DFT results

Q: What does r2SCAN give for a (110) thin film of InPd₂Zr (~9 Å thick, outermost In replaced by Cd)?
A: The workfunction is 4.04 eV.

Task: estimate the r²SCAN+D3(BJ) result for CS₃Y₄(100) in No. 139 (10.8 Å slab).
Answer: surface energy γ 0.90 J/m^2

Q: What does MACE-MPA-0 (machine-learned potential) give for Ba₃HfO₇Zr in No. 63?
A: The Hill-averaged shear modulus GH is 65.33 GPa, the E_Hill is 166.4 GPa, the Γ-point frequency of the computational cell's topmost phonon branch is 740.0 cm^-1, the formation energy referenced to the I4/mmm phases of Ba₃Hf₂O₇ and Ba₃Zr₂O₇ is 0.318 meV atom⁻¹, the Poisson's ratio (Voigt–Reuss–Hill average) is 0.274 and the longitudinal sound velocity vl (polycrystalline) is 5.607 km s⁻¹.

Task: estimate the r²SCAN+D4 result for Ba₂GaIn₃O₈ in No. 166 (remark: doubtful: it includes the strain energy of another functional's geometry).
Answer: formation energy referenced to the Fd-3m phases of BaIn₂O₄ and BaGa₂O₄ 0.917 meV atom⁻¹

Task: estimate the r²SCAN+SOC result for a neutral Sb vacancy defect (Vac_Sb) in Ni₄Sb₂Y in No. 136 (28-atom supercell).
Answer: DOS near EF (about ±0.4 eV) 0.790 states/eV per atom

Task: estimate the HSE06 result for CuSiZr in No. 62.
Answer: DOS near EF (about ±0.4 eV) 0.326 states/eV per atom

Task: estimate the EAM (force field) result for Au₅Cu₃Ni in No. 42.
Answer: Hill-averaged shear modulus GH 34.30 GPa, E_Hill 95.22 GPa, Γ-point frequency of the computational cell's topmost phonon branch 173.6 cm^-1, formation energy referenced to the I4/mmm phases of Au₅Cu₄ and Au₅Ni₄ 0.715 meV atom⁻¹, Poisson's ratio (Voigt–Reuss–Hill average) 0.388 and longitudinal sound velocity vl (polycrystalline) 3.486 km s⁻¹

Task: estimate the MACE-MPA-0 (machine-learned potential) result for an I-for-Te substitution (I_Te) (next to 3 La, 1 Sc and 2 Y) in La₃ScTe₆Y₂ in No. 2 (1 of 18 replaced).
Answer: energy of substitution 1.15 eV

Task: estimate the r2SCAN result for Hf substituting for Zr (site 1 of 3) in Zr5NbC5 in C2/m (1 in 15).
Answer: lattice parameter a 10.40 Å, lattice parameter b 4.663 Å, unit-cell edge length c 6.599 Å, doped-site bond distance d_avg, averaged over the 4 nearest neighbours 2.308 Å and volume change per atom -0.255 %

Task: estimate the vdW-DF3-opt1 result for Au₅GaSc₆(010) in No. 65 (14.3 Å slab) (remark: doubtful).
Answer: DOS near EF (about ±0.2 eV) 0.724 states/eV per atom

Q: What does HSE06 give for a neutral Pd vacancy defect (Vac_Pd) (site 6 of 7) in Pd₁₃Pt₃ in No. 38 (32-atom supercell)?
A: The DOS near EF (about ±0.4 eV) is 1.137 states/eV per atom.

In experiments on bulk CuGaSe2 (I-42d), the band gap is 1.7 eV (experimental value quoted from Samanta).
Q: What does HSE06 give for chalcopyrite CuGaSe₂(110) (4.0 Å slab)?
A: The calculated band-gap energy is 3.07 eV.

Q: What does r2SCAN give for a neutral Ti antisite on the Mn site (Ti_Mn) in Mn₄SnTi in No. 216 (vs. pure elements, 24 atoms/cell) (remark: doubtful: it includes the strain energy of another functional's geometry)?
A: The E_f is -0.08 eV.

Q: What does r2SCAN give for HfNi₂Si₆TiZr₂ in No. 8?
A: The mean separation ⟨d⟩ between titanium and its 10 closest neighbors is 2.627 Å and the mean separation ⟨d⟩ between hafnium and its 10 closest neighbors is 2.664 Å.

Experimentally, undoped N4Si3 (P31c) has an optical gap of 5.6 eV (powder, diffuse reflectance edge).
Q: What does GW (G₀W₀@r²SCAN) give for a Nb-for-Si substitution (Nb_Si) (site 2 of 2) in α-N₄Si₃ in No. 159 (1 of 24 replaced)?
A: The calculated largest energy gap near the Fermi level is 2.719 eV and the calculated electronic gap between occupied and empty levels is 1.974 eV.

Q: What does PBEsol give for Al₃NiRu₂U₃ in No. 157?
A: The lattice parameter a is 6.762 Å and the unit-cell edge length c is 3.941 Å.

Task: estimate the MS0 result for CZr₂(11-20) in No. 166 (5.0 Å slab) (remark: doubtful: it includes the strain energy of another functional's geometry).
Answer: surface energy γ 2.45 J/m^2

Q: What does r²SCAN+SOC give for the (100) surface of Pd8SbP2 in C2/m (3.5 Å film)?
A: The workfunction is 4.61 eV.

Task: estimate the PBEsol result for Br₅ClCs₂Ir(100) in No. 107 (11.0 Å slab).
Answer: DOS near EF (about ±0.2 eV) 0.830 states/eV per atom, electron spin polarization in an energy window around EF -71.61 % and highest spin moment of any atom 0.568 μB

Q: What does r²SCAN-L give for a Mg-for-Ag substitution (Mg_Ag) (10-fold site) in Ag₂AuSr in No. 160 (1 of 16 replaced)?
A: The DOS near EF (about ±0.4 eV) is 0.332 states/eV per atom.

Task: estimate the HSE06 result for a neutral Ag vacancy defect (Vac_Ag) (next to 2 Zn) in Ag₅Ca₂Zn₂ in No. 123 (vs. pure elements, 36 atoms/cell) (remark: doubtful: it includes the strain energy of another functional's geometry).
Answer: E_f 0.45 eV

Q: What does HSE06 give for ordered Ta₀.₉₃₇₅Nb₀.₀₆₂₅ in No. 65?
A: The DOS near EF (about ±0.4 eV) is 1.096 states/eV per atom.

Q: What does HSE06 give for BaHfS₃(001) in No. 62 (13.8 Å slab)?
A: The calculated band-gap energy is 2.00 eV.

Q: What does r2SCAN give for a substitutional Li dopant (Li_C) in rhombohedral graphite (C) (1 of 50 replaced)?
A: The total spin magnetic moment of the cell is 3 μB and the highest spin moment of any atom is 0.379 μB.

Task: estimate the PBEsol result for MgO₂Sr in No. 152.
Answer: CBM effective mass 0.38 m₀

Task: estimate the LMBJ result for Mg₆SSe₅Te₂Zn₂ in No. 42.
Answer: CBM effective mass 0.26 m₀

Task: estimate the HSE06 result for Au₂Ga₂Y(100) in No. 139 (7.9 Å slab) (remark: doubtful: it includes the strain energy of another functional's geometry).
Answer: surface energy γ 1.15 J/m^2

Task: estimate the PET-OMat-S (machine-learned potential) result for RhRu₅ in No. 155.
Answer: formation energy per atom 0.00 eV per atom

Q: What does r2SCAN give for CrGa₂Mn₃ in No. 38?
A: The V/N is 11.6 Å³ per atom.

Task: estimate the LDA result for Ag₅Cu₄(10-10) in No. 157 (8.3 Å slab).
Answer: workfunction 4.65 eV

Q: What does MACE-MPA-0 (machine-learned potential) give for Ba₆Pd₂Zn in No. 162?
A: The incompressibility is 14 GPa.

Task: estimate the rev-vdW-DF2 result for ordered Si₀.₇₅Ge₀.₂₅S₂ in No. 121.
Answer: formation energy per atom -0.63 eV per atom